compound, symmetry, system, theory, remark, result, lab value
monoclinic HfO2, -, -, HSE06 hybrid DFT, -, calculated direct band gap 5.764 eV, "smallest direct gap 5.61 eV (monoclinic, powder, 300 K, diffuse reflectance)"
IrNaRb2F6, Fm-3m, -, DFT-LDA, -, calculated direct band gap 2.262 eV, -
H3SBr, R3m, -1.5% uniaxial strain along [1-100], r2SCAN+D3(BJ), doubtful: it relaxed to a cell whose proportions differ from the given one's by over 8%, calculated direct band gap 4.869 eV, -
zincblende BeS, F-43m, -, HSE06 hybrid DFT, -, calculated direct band gap 6.835 eV, -
InSc3N4, Cmmm, "+4.5% biaxial strain in the (001) plane, other dimensions held", DFT-LDA, -, calculated direct band gap 0.549 eV, -
Ag2KPO3S, Cm, on the lattice of KNa2PO3S, DFT (PBEsol), -, calculated direct band gap 1.942 eV, -
Sc2Ca3O6, I4/mmm, -, HSE06 hybrid DFT, -, calculated direct band gap 4.413 eV; directionally averaged hole effective mass (harmonic mean) 1.185 m_0, -
Ca3PBr3, Pm-3m, -1% uniaxial strain along [001], WC, -, calculated direct band gap 1.554 eV, -
In2PAs, R3m, -, r2SCAN meta-GGA, -, calculated direct band gap 0.444 eV, -
ZnPb4S3Se2, I4mm, -, DFT (PBEsol), -, calculated direct band gap 0.768 eV, -
Mg4K2Cs2SbAs3, I4mm, -, evGW0@PBEsol, -, calculated direct band gap 1.723 eV, -
Ag2HgBr2I2, P1, -, HSE06 hybrid DFT, -, calculated direct band gap 2.360 eV, -
zinc-blende CdTe, F-43m, -, WC, -, calculated direct band gap 0.648 eV, band gap 1.45 eV (cubic)
InAsO4, I-4, -, DD-r2SCANH, -, calculated direct band gap 7.334 eV, -
Mg4HgZnTe6, P3m1, on the lattice of Cd4HgZnTe6, optB88-vdW, -, calculated direct band gap 0.579 eV, -
Cd3MgSe2Te2, Cmm2, -, TPSSh, -, calculated direct band gap 1.639 eV, -
GaBP2, P-4m2, +1.2% biaxial strain in the (110) plane, WC, doubtful: the gap is so narrow that the bands may be crossed or inverted, calculated direct band gap 0.601 eV, -
Cu2SiS3, Cmc21, -, HISS, -, calculated direct band gap 3.074 eV, Cu2SiS3 (Cc): band gap 2.56 eV (powder)
CdBaH2O2F2, Pm, -, HSE06 hybrid DFT, -, calculated direct band gap 4.959 eV, -
Li2O, Pnma, "+2.4% biaxial strain in the (001) plane, other dimensions held", HSE06 hybrid DFT, -, calculated direct band gap 7.105 eV, -
SrSnS2, R-3m, -, r2SCAN meta-GGA, -, calculated direct band gap 1.591 eV, -
Cd2Zn4S5Se, R3m, -, DFT (PBEsol), -, calculated direct band gap 1.221 eV, -
SbNO, Cc, "+1% biaxial strain in the (001) plane, other dimensions held", DD-r2SCANH, -, calculated direct band gap 4.098 eV, -
Al4ZnSb4S, R3m, +3.38% shear strain between [0001] and [1-100], HSE06 hybrid DFT, -, calculated direct band gap 1.079 eV; E(ε) − E(0) 2.666 meV per atom; shearing stress (τ) 0.900 GPa, -